Computed values

BaLi2SnSe4 (I-42m) by PET-OMat-S (machine-learned potential) -> bulk modulus 30 GPa
Pb2SnTiO6 (P4/mmm) by DFT-PBEsol -> hole conductivity effective mass (directional harmonic mean) 0.466 mₑ
In (Fm-3m) by DFT (r2SCAN) -> cell volume per atom 26 Å³ per atom; vs experiment: In (I4/mmm): volume 26.14 Å³/atom (diffraction)
cubic CsCdCl3 by PET-OMAD-S+D3(BJ) (machine-learned potential) -> cell volume per atom 27 Å³ per atom; vs experiment: volume 28.12 Å³/atom (diffraction)
Fe3AlGe (Pm-3m) by DFT-PBEsol -> heat of formation 0.8 eV atom⁻¹
Fe2Co2PtNi (Amm2), (010) plane strained biaxially by -1.2% by DFT-PBEsol -> magnetic moment per atom 1.6 μ_B/atom
WMo3S6Se2 (P3m1), +1.5% biaxial strain in the (0001) plane by PBE+D3(BJ) (remark: doubtful: the gap is so narrow that the bands may be crossed or inverted) -> computed minimum direct band gap 0.816 eV
LuCuBiI (P3m1) by PET-OMat-S+D3(BJ) (machine-learned potential) -> heat of formation -0.2 eV atom⁻¹